Simulation summary

[SevenNet-0 (machine-learned potential)] V₄Ta₂CN₂ in C2 (remark: without LO-TO splitting): highest phonon wavenumber at q = 0 (without LO–TO splitting) = 582 1/cm
[BLYP] Ag₂SrSe₂ in P3̄m1 (remark: without LO-TO splitting): highest phonon wavenumber at q = 0 (without LO–TO splitting) = 151 1/cm
[r2SCAN] Pd₃PtSr₂ in R3̄m, ε_biax = +1.6% in the (101̄0) plane (remark: without LO-TO splitting): highest phonon wavenumber at q = 0 (without LO–TO splitting) = 206 1/cm
[PBEsol] NiRuSi₂ in P4mm (remark: without LO-TO splitting): highest phonon wavenumber at q = 0 (without LO–TO splitting) = 411 1/cm
[PBEsol] ZnCd₆S₇ in R3m (remark: without LO-TO splitting): highest phonon wavenumber at q = 0 (without LO–TO splitting) = 322 1/cm
[r2SCAN] AlIn₃PSb₃ in Amm2, at the lattice parameters of In₃AlAsSb₃ (remark: without LO-TO splitting): highest phonon wavenumber at q = 0 (without LO–TO splitting) = 315 1/cm
[Stillinger-Weber (force field)] ZnCd₂SSe₂ in P3m1 (remark: without LO-TO splitting): highest phonon wavenumber at q = 0 (without LO–TO splitting) = 419 1/cm
[r2SCAN] delta-Pd2Al3 in P-3m1, at 3 GPa (remark: without LO-TO splitting): highest phonon wavenumber at q = 0 (without LO–TO splitting) = 351 1/cm
[PBEsol] NiPtCu₂ in Pmmm (remark: without LO-TO splitting): highest phonon wavenumber at q = 0 (without LO–TO splitting) = 258 1/cm
[HSE06] B₂PAs in P4̄m2 (remark: without LO-TO splitting): highest phonon wavenumber at q = 0 (without LO–TO splitting) = 785 1/cm
[r2SCAN+D3(BJ)] Cs3Cd2Cl7 in I4/mmm (remark: without LO-TO splitting): highest phonon wavenumber at q = 0 (without LO–TO splitting) = 240 1/cm
[PBEsol] InAgCu₃ in Cm, external pressure of 10 GPa (remark: without LO-TO splitting): highest phonon wavenumber at q = 0 (without LO–TO splitting) = 232 1/cm
[LDA] WC-type MoP, uniaxially strained by +2.4% along [11̄00] (remark: without LO-TO splitting): highest phonon wavenumber at q = 0 (without LO–TO splitting) = 419 1/cm [lab value: unstrained MoP (P-6m2): highest zone-centre phonon = 409 cm⁻¹ (single crystal, Raman at room temperature)]
[HSE06] Sn₂Ag₂Ni in P6̄m2, at the lattice parameters of NiCu₂Sn₂ (remark: without LO-TO splitting): highest phonon wavenumber at q = 0 (without LO–TO splitting) = 304 1/cm
[PET-OMAD-S (machine-learned potential)] Be₃N₂ in P6₃/mmc (remark: without LO-TO splitting): highest phonon wavenumber at q = 0 (without LO–TO splitting) = 1087 1/cm
[HSE06] LiC₂O₂ in C2/m, ε_biax = +1% in the (010) plane (remark: without LO-TO splitting): highest phonon wavenumber at q = 0 (without LO–TO splitting) = 1896 1/cm